PBEsol gives ordered BeTe0.25Se0.75 (P-43m) a mean electronic relative permittivity of 6.535, a long-wavelength refractive index (mean over directions) of 2.556 and a birefringence (extraordinary less ordinary index) of 0.000.

PBEsol gives HfMg2O6Sn (R3) a mean electronic relative permittivity of 4.027, a long-wavelength refractive index (mean over directions) of 2.007 and a birefringence (extraordinary less ordinary index) of -0.018.

PBEsol predicts that ordered SrTe0.25S0.75 (Pm-3m) has a mean electronic relative permittivity of 5.226, a long-wavelength refractive index (mean over directions) of 2.286 and a birefringence (extraordinary less ordinary index) of 0.000.

PBEsol predicts that C4Si3Ti (P-43m) has a mean electronic relative permittivity of 10.62, a long-wavelength refractive index (mean over directions) of 3.259 and a birefringence (extraordinary less ordinary index) of 0.000.

PBEsol gives Si6Sn3GeC2 (P3) (remark: doubtful) a mean electronic relative permittivity of 16.43 and a long-wavelength refractive index (mean over directions) of 4.053.

PBE gives As2CaMg2 (C2/m) a mean electronic relative permittivity of 9.034 and a long-wavelength refractive index (mean over directions) of 3.006.

PBE gives Cl3CsSr (Cmcm) a mean electronic relative permittivity of 2.580 and a long-wavelength refractive index (mean over directions) of 1.606.

PBEsol gives O3Sc2 (R-3c) a mean electronic relative permittivity of 4.827, a long-wavelength refractive index (mean over directions) of 2.197 and a birefringence (extraordinary less ordinary index) of -0.083. Measurements on O3Sc2 (Ia-3) find an electronic permittivity of 4 (square of refractive index) and a refractive index of 1.88 (at 550 nm).

LDA predicts that Cd2Cl6CsK (Fm-3m) has a mean electronic relative permittivity of 3.554, a long-wavelength refractive index (mean over directions) of 1.885 and a birefringence (extraordinary less ordinary index) of 0.000.

PBE gives Al2InN4Sc (Pm) a mean electronic relative permittivity of 5.916.

r2SCAN predicts that ordered AlAs0.5P0.5 (P-4m2) has a mean electronic relative permittivity of 7.754 and a long-wavelength refractive index (mean over directions) of 2.785.

PBEsol gives Al3AsInSb3 (R3m) (remark: doubtful) a mean electronic relative permittivity of 13.47.

r2SCAN gives CsCl-type BrCs a mean electronic relative permittivity of 2.864, a long-wavelength refractive index (mean over directions) of 1.692 and a birefringence (extraordinary less ordinary index) of 0.000. Experiment gives it an electronic permittivity of 2.78 (square of refractive index) and a refractive index of 1.6711 (cubic, single crystal, at 2000 nm, 298 K).

PBE gives NaCl-type INa a mean electronic relative permittivity of 3.325, a long-wavelength refractive index (mean over directions) of 1.823 and a birefringence (extraordinary less ordinary index) of 0.000. As measured, it has an electronic permittivity of 3.08 (low temperature) and a refractive index of 1.85 (emission peak 415 nm).

r2SCAN gives B3LiMg4N6 (Im-3m) a mean electronic relative permittivity of 4.245, a long-wavelength refractive index (mean over directions) of 2.060 and a birefringence (extraordinary less ordinary index) of 0.000.

PBE gives Br5ClRb2Sn (I4mm) a mean electronic relative permittivity of 3.170 and a long-wavelength refractive index (mean over directions) of 1.781.

PBEsol predicts that AsLi4Mg4P3 (P-43m) (remark: doubtful) has a mean electronic relative permittivity of 7.226 and a long-wavelength refractive index (mean over directions) of 2.688.

PBEsol predicts that AlLaO3 (Imma) has a mean electronic relative permittivity of 4.756 and a long-wavelength refractive index (mean over directions) of 2.181. Measurements on AlLaO3 (R-3c) find a refractive index of 2 (single crystal, at 611 nm). Measurements on AlLaO3 (phase not stated) find an electronic permittivity of 4.

PBEsol gives dreyerite (BiO4V) a mean electronic relative permittivity of 5.821, a long-wavelength refractive index (mean over directions) of 2.413 and a birefringence (extraordinary less ordinary index) of 0.367. In experiments on BiO4V (phase not stated), the refractive index is 2.45 (single crystal, at 670 nm, mean refractive index).

PBEsol gives O2Sn (P3221) a mean electronic relative permittivity of 3.966 and a long-wavelength refractive index (mean over directions) of 1.992. In the lab, O2Sn (P42/mnm) shows an electronic permittivity of 4.1 (approximate value) and a refractive index of 2 (mean index).

PBE gives Au2CsRbSe2 (Amm2) a mean electronic relative permittivity of 4.343 and a long-wavelength refractive index (mean over directions) of 2.084.

PBE gives CsH2NaO2 (Pm) a mean electronic relative permittivity of 2.259 and a long-wavelength refractive index (mean over directions) of 1.503.

PBEsol gives Al2N4ScY (Pmm2) (remark: doubtful) a mean electronic relative permittivity of 8.331 and a long-wavelength refractive index (mean over directions) of 2.886.

r2SCAN predicts that zircon-type GeO4Th has a mean electronic relative permittivity of 3.724, a long-wavelength refractive index (mean over directions) of 1.930 and a birefringence (extraordinary less ordinary index) of 0.077. When it is measured, the refractive index is 1.954 (at 589 nm, along c, polarizing microscope).

r2SCAN gives chalcopyrite MgSiAs2 (I-42d) a mean electronic relative permittivity of 8.692 and a long-wavelength refractive index (mean over directions) of 2.948.

PBEsol gives Cs2Pd3S4 (Fmmm) a mean electronic relative permittivity of 6.469 and a long-wavelength refractive index (mean over directions) of 2.543.

PBEsol gives MgGeO3 (R32) a mean electronic relative permittivity of 3.808.

PBE gives rock-salt BaTe a mean electronic relative permittivity of 5.913, a long-wavelength refractive index (mean over directions) of 2.432 and a birefringence (extraordinary less ordinary index) of 0.000. Experimentally, it has an electronic permittivity of 5.66 (rock-salt) and a refractive index of 2.44 (cubic, at 589 nm, 298 K).

PBEsol+U predicts that tetragonal O3SrZr has a mean electronic relative permittivity of 4.672, a long-wavelength refractive index (mean over directions) of 2.162 and a birefringence (extraordinary less ordinary index) of 0.031.

PBEsol predicts that Cd2TeS (Cm) (remark: doubtful) has a mean electronic relative permittivity of 7.848 and a long-wavelength refractive index (mean over directions) of 2.801.

r2SCAN predicts that O4SnZr (Pmma) has a mean electronic relative permittivity of 2.917 and a long-wavelength refractive index (mean over directions) of 1.708.

PBE predicts that cubic AsB (F-43m) has a mean electronic relative permittivity of 9.862, a long-wavelength refractive index (mean over directions) of 3.140 and a birefringence (extraordinary less ordinary index) of 0.000. As measured, AsB (F-43m) has a refractive index of 3.04 (at 908 nm, Fabry-Perot interference).